Simulation summary

* bcc Li, ε_biax = -4.5% in the (001) plane: WC volume 20.2 Å3/atom; vs measured: unstrained Li (Im-3m): volume = 21.61 Å³/atom (293 K, diffraction)
* SnGeSSe (R3m), ε_biax = +1.5% in the (0001) plane: RPBE volume 26.8 Å3/atom